DFT results

Formula	Symmetry	Functional	Cell volume per atom [Å^3/atom]	measured
B2 ScCu	Pm-3m	rVV10	17.3	volume 17.26 Å³/atom (diffraction)
VCl$_3$	R$\bar{3}$	DFT (r2SCAN)	24.5	volume 22.62 Å³/atom (diffraction)
RbC$_8$	Fddd	DFT (r2SCAN)	13.3	-
YAg	Pm-3m	vdW-DF3-opt2	23.4	volume 23.70 Å³/atom (diffraction)
InCl3	C2/m	r2SCAN0	27.9	-
BaEu2ZnO5	Pnma	DFT-LDA	13.7	volume 14.48 Å³/atom (diffraction)
LuCd$_4$O(BO$_3$)$_3$	Cm	LAK	12.1	volume 11.77 Å³/atom (293 K, diffraction)
corundum-type V2O3	R-3c	hybrid DFT (HSE06)	10.1	volume 9.88 Å³/atom (diffraction)